crystal & space group & case & functional & remark & result & measured \\
\hline
C18H10Cl2N2O4 & P21/c, #14 & under an applied pressure of 6 GPa & MACE-MPA-0+D3(BJ) (machine-learned potential) & doubtful: it relaxed to a cell whose proportions differ from the given one's by over 8% & volume 9 Å³/atom & C18H10Cl2N2O4 (P21/c) at ambient pressure: volume = 10.73 Å³/atom (300 K, diffraction) \\
AlIn2P3 & I4/mmm, #139 & - & r2SCAN-L & - & volume 19 Å³/atom & - \\
HoSe & I4/mmm & - & PBEsol+SOC & - & net moment 0.0 μB/atom & - \\
CoRuAcO6 & P-31m, #162 & - & GGA-PBEsol & - & calculated band gap 0.0 eV & - \\
Mg4KPAs2 & P4/mmm, #123 & - & GGA-PBEsol & doubtful & mean electronic relative permittivity 7.763; long-wavelength refractive index (mean over directions) 2.786 & - \\
C3H5AuClN & P21/m, #11 & - & rVV10 & - & energy of formation -0.2 eV/atom & - \\
NaIn3 & Pm-3m & - & WC & - & volume 25 Å³/atom & - \\
RuSr3O6 & C2/m, #12 & uniaxial strain ∥ [100]: -1% & r2SCAN meta-GGA & - & density of states within about 0.2 eV of the Fermi level 0.437 states/eV per atom; spin polarisation near the Fermi level 100 %; largest spin moment on one atom 1.441 μB; energy relative to the unstrained cell 0.709 meV/atom; uniaxial stress, positive in tension -1.451 GPa & - \\
CsK2TlCl4 & P2/m & - & HSE06 hybrid DFT & - & calculated smallest direct gap 5.010 eV; median energy of the optical transitions 10.03 eV & - \\
weberite-type NbGd3O7 & C2221, #20 & +1.5% [010]/[100] shear strain & SevenNet-0+D3(BJ) (machine-learned potential) & - & energy relative to the unstrained cell 0.574 meV/atom; shear stress 0.891 GPa & - \\
Pt7Ta & C2/m, #12 & - & EAM (force field) & - & volume 15 Å³/atom & - \\
WZrSTe3 & P3m1 & - & rVV10 & doubtful & density of states within about 0.2 eV of the Fermi level 0.405 states/eV per atom & - \\